First-principles data

Compound & Symmetry & System & Method & Remark & Result & experiment \\
\hline
LaSi2TaO8 & I-4m2 & - & GGA-PBEsol & - & elastic constant C13 128.6 GPa; elastic constant C33 452.2 GPa; elastic constant C44 60.77 GPa & - \\
tetragonal ordered Ba₀.₅Sr₀.₅TiO₃ & P4mm & neutral Ti-site vacancy (5-fold site), supercell size: 30 atoms & GGA-PBE & doubtful: the moment doesn't fit the electron count, so bands are partly filled on this k-mesh & net spin moment of the cell 3.875 μB; largest spin moment on one atom 0.590 μB & - \\
rhombohedral BiSbTe₃ & R3m & two-dimensional structure, 1 monolayer & PBEsol+D3 & doubtful: it includes the strain energy of another functional's geometry & formation energy -0.06 eV per atom & - \\
trigonal Fe₇MnNb₂Ti₂ & P3m1 & - & DFT-LDA & - & volume 11.8 Å³ per atom & - \\
monoclinic ordered Ta₀.₂₅Nb₀.₇₅As₁.₅P₀.₅ & Cm & - & GGA-PBE & - & energy of mixing from Nb2As3P and Ta2As3P in the C2/m structure 2.986 meV/atom & - \\
trigonal CSi₃ & P3m1 & (11-20) face, 8.5-Å-thick slab & MEAM (force field) & - & surface energy 1.82 J/m² & - \\
tetragonal SnPbO₂ & P4/nmm & two-dimensional structure, thickness of 3 layers & revPBE+D3(BJ) & - & calculated smallest direct gap 1.750 eV & - \\
tetragonal ZnBeO₂ & I-42d & neutral O-site vacancy, 32-site supercell, all Δμ = 0 relative to the elemental phases & GGA-PBE & - & formation energy 4.54 eV & - \\
triclinic ordered Sn₀.₂₅Si₀.₂₅Ge₀.₅O₂ & P-1 & - & GGA-PBEsol & - & bulk modulus 233 GPa & - \\
orthorhombic ordered Mg₀.₂₅Zn₀.₇₅O & Amm2 & (010) face, 7.9-Å-thick slab & PET-OMat-S+D3(BJ) (machine-learned potential) & - & surface energy 2.78 J/m² & - \\
rhombohedral ordered Mg₀.₅Zn₀.₅GeO₃ & R3 & - & GGA-PBE & - & calculated band gap 3.02 eV & - \\
rhombohedral ordered Si₀.₅Ge₀.₅ & R-3m & (0001) face, 12.9 Å thick hydrogen-passivated film & r²SCAN & - & electron affinity 3.54 eV & - \\
rhombohedral WHfLi₂O₆ & R3 & Sc-for-Hf substitution, 1 in every 4 substituted & GGA-PBE & doubtful & net spin moment of the cell 0.999 μB & - \\
orthorhombic TaTiGe₂ & Amm2 & (010) face, 7.5-Å-thick slab & GGA-PBEsol & - & density of states within about 0.2 eV of the Fermi level 0.816 states/eV per atom & - \\
PtSSe & P-3m1 & neutral H interstitial, 24-atom cell & PBE+D3(BJ) & - & largest shift of a host atom 0.458 Å & - \\
hexagonal TaZrN₂ & P-6m2 & neutral C at an interstitial site, 36-site supercell, all Δμ = 0 relative to the elemental phases & revPBE & doubtful: it includes the strain energy of another functional's geometry & formation energy 5.60 eV & - \\
calcite-type cobalt(II) carbonate & - & In-for-Co substitution, 1 in every 8 substituted & r²SCAN & not the ground state & lattice constant a 4.693 Å; lattice constant c 14.93 Å; mean distance from the doped site to its 6 nearest neighbours 2.159 Å; change in volume per atom 2.630 % & - \\
AlIn4As3Sb2 & Cm & - & PBEsol+D3(BJ) & - & volume 29.0 Å³ per atom & - \\
As₂S₃ (arsenic(III) sulfide) & - & two-dimensional structure & revPBE+D3(BJ) & - & ionization energy 5.64 eV & - \\
tetragonal CoMnLi₂As₂ & P-4m2 & - & DFT-LDA & doubtful & density of states within about 0.2 eV of the Fermi level 0.733 states/eV per atom; spin polarisation near the Fermi level -40.23 %; largest spin moment on one atom 1.774 μB & - \\
tetragonal Ti₂HfN₃ & I4/mmm & O-for-N substitution (next to 4 Hf and 2 Ti), 1 in every 15 substituted & GGA-PBEsol & - & density of states within about 0.4 eV of the Fermi level 0.384 states/eV per atom & - \\
monoclinic ordered HfSnS₂.₅Se₁.₅ & Pm & - & r2SCAN+D3(BJ) & doubtful: the gap is so narrow that the bands may be crossed or inverted & calculated band gap 0.07 eV & - \\
trigonal AlGa₂P₂As & P3m1 & Si-for-Al substitution, 1 in every 4 substituted & PBEsol+D3(BJ) & doubtful & substitution energy 1.37 eV & - \\
galena (lead(II) sulfide) & - & - & GGA-PBE & - & volume 27.0 Å³ per atom & volume 25.86 Å³/atom (120 K, diffraction) \\
trigonal ordered SnSSe₀.₅Te₀.₅ & P3m1 & neutral Se-site vacancy, supercell size: 24 atoms & PBE+D3(BJ) & - & density of states within about 0.4 eV of the Fermi level 0.297 states/eV per atom & - \\
Ni3Sn4 & C2/m & - & GGA-PBEsol & - & density of states within about 0.2 eV of the Fermi level 0.407 states/eV per atom & - \\
Si₃H & - & neutral H-site vacancy in a sheet, supercell size: 32 atoms & GGA-PBEsol & - & height between the outermost atoms 10.07 Å; mean outward shift of the defect site's first shell of neighbours 0.056 Å; largest shift of a host atom 0.056 Å & - \\
monoclinic AlGa₂Li₃O₆ & C2/m & - & MACE-MPA-0+D3(BJ) (machine-learned potential) & - & volume 8.6 Å³ per atom & - \\
zinc-blende BP & F-43m & (110) surface, 14.4 Å film & GGA-PBE & - & ionization energy 5.49 eV & - \\
cuprite (copper(I) oxide) & - & neutral H at an interstitial site, 24-atom cell, O-rich growth conditions & MACE-MPA-0 (machine-learned potential) & - & formation energy 0.80 eV & - \\
In3ScO6 & R3 & - & optB88-vdW & - & volume 13.0 Å³ per atom & - \\
hexagonal FePd (iron palladium) & P6₃/mmc & (10-10) face, 4.6-Å-thick slab & GGA-PBEsol & - & mean distance to the nearest neighbour 2.478 Å; distance between the film's outermost nuclei 3.624 Å; shortest distance between two atoms 2.361 Å & - \\